## intermetallic Ti6InBi [Pm-3, no. 200]
PBE results
largest atomic moment: 0.13 μB
magnetisation: 0.09 T
size of the spin polarisation at Fermi level: 12 %
lead of parallel spins over the best other order: 1 meV per magnetic atom

## BaCu6O8 (barium copper oxide) [Cmmm, no. 65]
r2SCAN results
largest atomic moment: 0.50 μB
magnetisation: 0.00 T
size of the spin polarisation at Fermi level: 98 %
lead of parallel spins over the best other order: -16.6 meV per magnetic atom

## ZnFeO2 (zinc iron oxide) [C2/m, no. 12]
r2SCAN+U results
largest atomic moment: 3.40 μB
magnetisation: 0.00 T
lead of parallel spins over the best other order: -11.3 meV per magnetic atom

## Ca3Mn3SnGe2 (calcium manganese tin germanide) [P4/nmm, no. 129]
PBE results
largest atomic moment: 3.55 μB
magnetisation: 0.00 T
size of the spin polarisation at Fermi level: 0.0 %
lead of parallel spins over the best other order: -252 meV per magnetic atom

## intermetallic MnGa2 [I4/mmm, no. 139]
r2SCAN+rVV10 results
remark: the magnetic order is undecided
largest atomic moment: 3.38 μB
magnetisation: 0.26 T
size of the spin polarisation at Fermi level: 16 %
lead of parallel spins over the best other order: -62 meV per magnetic atom

## cerium hexaboride [Pm-3m, no. 221]
r2SCAN results
remark: the magnetic order is undecided
largest atomic moment: 0.95 μB
magnetisation: 0.00 T
size of the spin polarisation at Fermi level: 0.0 %
experiment: ordered moment = 0.7 μB (CaB6 type, for Ce, 1.3 K)

## EuCuSb (europium copper antimonide) [P63/mmc, no. 194]
r2SCAN+rVV10 results
largest atomic moment: 6.86 μB
magnetisation: 1.13 T
size of the spin polarisation at Fermi level: 96 %
lead of parallel spins over the best other order: 20 meV per magnetic atom
experiment: saturation moment per atom = 2.167 μB (hexagonal ABC-type layered, single crystal, 2 K, magnetisation)

## MnS3 (manganese sulfide) [Pnma, no. 62]
PBE results
largest atomic moment: 1.17 μB
magnetisation: 0.18 T
size of the spin polarisation at Fermi level: 32 %
lead of parallel spins over the best other order: 18 meV per magnetic atom

## TlVCl3 (thallium vanadium chloride) [P63/mmc, no. 194]
r2SCAN+U results
largest atomic moment: 2.44 μB
magnetisation: 0.00 T
lead of parallel spins over the best other order: -113 meV per magnetic atom

## Rb3EuO3 [C2/m]
r2SCAN results
remark: the magnetic order is undecided
largest atomic moment: 5.86 μB
magnetisation: 0.41 T
lead of parallel spins over the best other order: -0.2 meV per magnetic atom

## libethenite copper hydroxide phosphate
r2SCAN results
largest atomic moment: 0.70 μB
magnetisation: 0.00 T
lead of parallel spins over the best other order: -21 meV per magnetic atom

## FeAu3 [P4/mmm]
r2SCAN results
largest atomic moment: 3.26 μB
magnetisation: 0.00 T
size of the spin polarisation at Fermi level: 0.0 %
lead of parallel spins over the best other order: -67 meV per magnetic atom
experiment: FeAu3 (alloy, Fm-3m): ordered moment = 3 μB (for Fe, SQUID magnetometry), saturation moment per atom = 0.725 μB

## CrSbTe [P21/c, no. 14]
r2SCAN+rVV10 results
remark: the magnetic order is undecided
largest atomic moment: 3.08 μB
magnetisation: 0.47 T
size of the spin polarisation at Fermi level: 82 %
lead of parallel spins over the best other order: 2.4 meV per magnetic atom

## U2PtSi3 [Pmm2]
r2SCAN results
largest atomic moment: 2.38 μB
magnetisation: 0.00 T
size of the spin polarisation at Fermi level: 0.0 %
lead of parallel spins over the best other order: -8 meV per magnetic atom

## SrRhF7 [P-1]
r2SCAN results
largest atomic moment: 0.97 μB
magnetisation: 0.00 T
lead of parallel spins over the best other order: -2 meV per magnetic atom

## BiNiReO6 [P21]
r2SCAN+U results
largest atomic moment: 1.67 μB
magnetisation: 0.00 T
lead of parallel spins over the best other order: -9 meV per magnetic atom

## intermetallic CrSn2 [C2/c, no. 15]
PBE results
largest atomic moment: 2.19 μB
magnetisation: 0.00 T
size of the spin polarisation at Fermi level: 0.0 %

## CoNi3As4 [P63/mmc]
r2SCAN results
largest atomic moment: 0.46 μB
magnetisation: 0.05 T
size of the spin polarisation at Fermi level: 16 %
lead of parallel spins over the best other order: 0.0 meV per magnetic atom

## Co2CrTaO6 (cobalt chromium tantalum oxide) [R3, no. 146]
r2SCAN+U results
largest atomic moment: 2.57 μB
magnetisation: 0.33 T
lead of parallel spins over the best other order: -28 meV per magnetic atom

## chromium arsenate [Cmcm, no. 63]
r2SCAN+U results
largest atomic moment: 2.41 μB
magnetisation: 0.00 T
lead of parallel spins over the best other order: -7 meV per magnetic atom

## intermetallic GdAuBi [P63/mmc, no. 194]
r2SCAN results
largest atomic moment: 7.10 μB
magnetisation: 0.00 T
size of the spin polarisation at Fermi level: 0.0 %
lead of parallel spins over the best other order: -12 meV per magnetic atom

## FeF4 [R-3]
r2SCAN+U+rVV10 results
largest atomic moment: 3.18 μB
magnetisation: 0.00 T
lead of parallel spins over the best other order: -14.8 meV per magnetic atom

## Mn2Ni4SnSb [R-3m]
r2SCAN results
largest atomic moment: 3.85 μB
magnetisation: 0.93 T
size of the spin polarisation at Fermi level: 19 %
lead of parallel spins over the best other order: 20 meV per magnetic atom

## CeCoSi (cerium cobalt silicide) [Pnma, no. 62]
r2SCAN results
largest atomic moment: 1.16 μB
magnetisation: 0.19 T
size of the spin polarisation at Fermi level: 15 %
lead of parallel spins over the best other order: 8 meV per magnetic atom

## Ba2CuPdO4 (barium copper palladium oxide) [P21/m, no. 11]
r2SCAN+rVV10 results
largest atomic moment: 0.48 μB
magnetisation: 0.00 T
lead of parallel spins over the best other order: -72 meV per magnetic atom

## Ba7Co2O10 (barium cobalt oxide) [I4/mmm, no. 139]
r2SCAN results
largest atomic moment: 2.65 μB
magnetisation: 0.00 T

## LaTiOsO6 [P2/c]
r2SCAN results
largest atomic moment: 1.26 μB
magnetisation: 0.00 T
lead of parallel spins over the best other order: -390 meV per magnetic atom

## La2MgFeO6 (lanthanum magnesium iron oxide) [P21/c, no. 14]
r2SCAN+U results
largest atomic moment: 3.32 μB
magnetisation: 0.00 T
lead of parallel spins over the best other order: -3 meV per magnetic atom

## UNb2B4 (uranium niobium boride) [Immm, no. 71]
r2SCAN results
largest atomic moment: 1.25 μB
magnetisation: 0.00 T
size of the spin polarisation at Fermi level: 0.0 %
lead of parallel spins over the best other order: -52 meV per magnetic atom

## BaMn4GeSe3 [Amm2]
r2SCAN results
largest atomic moment: 4.33 μB
magnetisation: 0.91 T

## Sr2NiH5 (strontium nickel hydride) [Pmn21, no. 31]
r2SCAN results
largest atomic moment: 0.65 μB
magnetisation: 0.00 T
lead of parallel spins over the best other order: -25.5 meV per magnetic atom

## Fe(OH)3 [R3c]
r2SCAN+U+rVV10 results
largest atomic moment: 4.01 μB
magnetisation: 0.00 T
lead of parallel spins over the best other order: -165 meV per magnetic atom